Computed values

1. AlPdAu6 (space group I4/mmm): PBEsol electronic density of states near the Fermi level (within about 0.2 eV) 0.301 states/eV per atom, Hill-averaged shear modulus G_H 36.17 GPa, Hill Young's modulus E_H 101.5 GPa, second-order elastic constant C11 206.2 GPa, second-order elastic constant C12 168.6 GPa, second-order elastic constant C13 152.1 GPa
2. AtLa₃O₄ (space group P4/mmm): HSE06 calculated VBM–CBM gap 3.9 eV
3. calcite-type CO₃Zn: PBE0 calculated direct gap E_g,dir 7.572 eV
4. chalcopyrite N₂SiZn, -2% equibiaxial strain in (110): PBEsol elastic strain energy 11.39 meV atom⁻¹, mean in-plane normal stress in the tension-positive convention -9.069 GPa
5. In₄SSe₃ (space group Cm): r2SCAN+D3(BJ) formation energy from the elements -0.7 eV atom⁻¹
6. AlMo₃ (space group Cmcm): PBEsol minimum optical phonon frequency ω_min at the Γ point (imaginary modes negative) 104.8 cm-1, λ_e-ph 0.665, electronic mean free path at room temperature 2.473 nm
7. Au₃CaY₂ (space group P4/mmm): rev-vdW-DF2 average volume per atom 23 Å³ per atom
8. Ag₂SnTe₃ (space group Imm2): PET-OMat-S (machine-learned potential) Hill-averaged shear modulus G_H 10.68 GPa, Hill Young's modulus E_H 29.16 GPa, VRH Poisson's ratio 0.365, isotropic aggregate V_P 2.959 km/s, transverse elastic wave velocity in the polycrystal 1.362 km/s, Debye characteristic temperature from elastic data 140.4 K
9. InAl2P2N (space group Imm2): PET-OMAD-S (machine-learned potential) (remark: without LO-TO splitting) highest Γ-point phonon frequency 699 cm-1
10. LiICl2 (space group P63/mmc): HSE06 (remark: doubtful: it includes the strain energy of another functional's geometry) formation energy from the elements -1.0 eV atom⁻¹
11. Mg₂P₂Sr (space group P3̄m1): r2SCAN average volume per atom 23 Å³ per atom
12. CrNi2Ag (space group P4/mmm): r2SCAN minimum optical phonon frequency ω_min at the Γ point (imaginary modes negative) 99.97 cm-1
13. Sr2InSi (space group C2): SG4 average volume per atom 31 Å³ per atom
14. Y6Pt3AlGa2 (space group C2): r2SCAN electronic density of states near the Fermi level (within about 0.4 eV) 0.728 states/eV per atom, highest phonon frequency at q = 0 for the cell used in the calculation 298.3 cm-1, ΔH_mix relative to Y₂PtAl (Amm2) and Y₂PtGa (Amm2) -1.102 meV atom⁻¹
15. BaHfSb₂ (space group R3̄m): SevenNet-0 (machine-learned potential) formation energy from the elements -0.7 eV atom⁻¹
16. AgSbS (space group Pmn21): r2SCAN bulk modulus 55 GPa
17. Hg₂SSe (space group I4₁/amd), P = 2 GPa: optB88-vdW calculated VBM–CBM gap 0.0 eV
18. Ag₄In₃Sn (space group P6̄m2): HSE06 formation energy from the elements 0.1 eV atom⁻¹
19. CuSbSr (space group P6̄m2): HSE06 electronic density of states near the Fermi level (within about 0.2 eV) 0.123 states/eV per atom
20. B₄VZr₂ (space group Immm), -1.2% equibiaxial strain in (001): PET-OMAD-S (machine-learned potential) minimum optical phonon frequency ω_min at the Γ point (imaginary modes negative) 195.5 cm-1
21. GeO2 (space group Ima2), +1% uniaxial strain along [100]: r2SCAN (remark: doubtful: two programs disagree under PBEsol) cell length a 11.00 Å, lattice parameter b 8.221 Å, mean nearest-neighbour distance 1.737 Å, minimum first-shell distance around Ge 1.728 Å, longest Ge bond length in the first coordination shell 1.752 Å
22. As₂NbP₂Ta (space group P1̄): HSE06 calculated VBM–CBM gap 0.0 eV
23. GeNbRu₂ (space group Fm3̄m), constrained to the HfRu₂Ge lattice: r2SCAN electronic density of states near the Fermi level (within about 0.2 eV) 1.500 states/eV per atom, mean carrier speed at the Fermi energy 1.786 10⁵ m/s, Drude ħω_p (rms average over x, y and z) 3.473 eV, (ρλ)_avg over directions 10.27 10⁻¹⁶ Ω m²
24. O₂Y (space group P1̄): r2SCAN average volume per atom 13 Å³ per atom [observed: O2Y (P21/c): volume 17.16 Å³/atom (diffraction)]